Simulation summary

formula  symmetry  system  method  remark  result  observed
Y2Pd2In  -  slab model of the (100) surface, thickness ≈ 8 Å, Ge substituted for the outermost Pd  vdW-DF2  -  work function 3.85 eV  -
Ta5Ti  P-6m2  -  EAM (force field)  -  volume 17.6 Å³/atom  -
LaIn2S4  Cmmm  -  r2SCAN meta-GGA  -  density 4.783 g/cm³; mean distance to the nearest neighbour 2.764 Å; lattice constant a 7.754 Å; lattice constant b 10.85 Å; lattice constant c 4.101 Å; mean distance from In to its 6 nearest neighbours 2.788 Å  -
Ag2GaBS4  I-4  (1 0 0) surface, film thickness 13.7 Å  HSE06 hybrid DFT  -  surface energy 0.66 J/m2  -
In4Al5Ga3P6As6  P1  -  MS2  -  calculated band gap 1.07 eV  -
PtPd3Bi8  R-3  (0001) surface, film thickness 7.8 Å  r2SCAN+SOC  doubtful: it includes the strain energy of another functional's geometry  surface energy 0.73 J/m2  -
Al4CO4  Cmc21  -  WC  doubtful: it includes the strain energy of another functional's geometry  formation energy -2.28 eV/atom  formation enthalpy = -2303 kJ/mol (powder, 298.15 K, vapour pressure measurements)
InGaSe3  P21/m  sheet, 1 layer  rVV10  -  cleavage energy 0.32 J/m2  -
Au2CuSn4  C2/m  -  PET-MAD-S 1.6 (machine-learned potential)  -  volume 22.7 Å³/atom  -
Ag2CuSiS4  I-4  cobalt dopant on a copper site, 1/4 substitution  HSE06 hybrid DFT  -  density of states within about 0.4 eV of the Fermi level 0.314 states/eV per atom; net spin moment of the cell 0.000 μB; largest spin moment on one atom 2.554 μB  -
Li7TaO6  R3  indium dopant on a lithium site (site 1 of 3), 1/14 substitution  WC  -  calculated widest gap near the Fermi level 1.959 eV; calculated gap between filled and empty levels 1.896 eV  -
La3Ga  P63/mmc  Al substituting for Ga, 1 in 6  GGA-PBEsol  -  density of states within about 0.4 eV of the Fermi level 1.082 states/eV per atom  -
L12 TaCo3  -  aluminum dopant on a tantalum site, 1/8 substitution  rVV10  -  substitution energy 0.48 eV  -
Pt2Ag  P3  neutral platinum on the silver site (next to 3 Ag and 9 Pt), 36-site supercell  r2SCAN meta-GGA  -  mean outward shift of the defect site's first shell of neighbours -0.013 Å; largest shift of a host atom 0.024 Å  -
Sc4GeS3  I4/mmm  -  vdW-DF-C09  -  density of states within about 0.2 eV of the Fermi level 0.381 states/eV per atom  -
PoI4  C2/c  -  DSH  -  calculated widest gap near the Fermi level 2.678 eV; calculated gap between filled and empty levels 2.678 eV  -
Ge2Se3  C2/m  -  rev-vdW-DF2  -  lattice constant a 6.514 Å; lattice constant b 3.757 Å; lattice constant c 9.344 Å; density 5.703 g/cm³; mean distance to the nearest neighbour 2.637 Å; mean distance from Ge to its 6 nearest neighbours 2.693 Å  -
Zr3PtN  Cmcm  -  r2SCAN meta-GGA  -  density of states within about 0.2 eV of the Fermi level 0.485 states/eV per atom  -
Na2PdSe2  Cmc21  (100) surface, 3.7 Å film  MACE-MPA-0 (machine-learned potential)  -  surface energy 0.58 J/m2  -
LiInF3  P-1  (0 0 1) surface, film thickness 13.2 Å  r2SCAN meta-GGA  doubtful: it includes the strain energy of another functional's geometry  surface energy 1.32 J/m2  -
RhNi4Al5  P4/mmm  (1 1 0) surface, film thickness 8.2 Å  SG4  -  density of states within about 0.2 eV of the Fermi level 0.534 states/eV per atom  -
InGa2N2As  P3m1  -  SevenNet-l3i5 (machine-learned potential)  -  volume 16.7 Å³/atom  -
MnIr2Al3  P4/mmm  (1 0 1) surface, film thickness 11.2 Å  mBEEF  -  density of states within about 0.2 eV of the Fermi level 0.381 states/eV per atom; spin polarisation near the Fermi level -24.26 %; largest spin moment on one atom 3.815 μB  -
Pt6Ga8Ge  R-3  (0001) surface, film thickness 10.5 Å  r2SCAN meta-GGA  -  work function 4.27 eV  -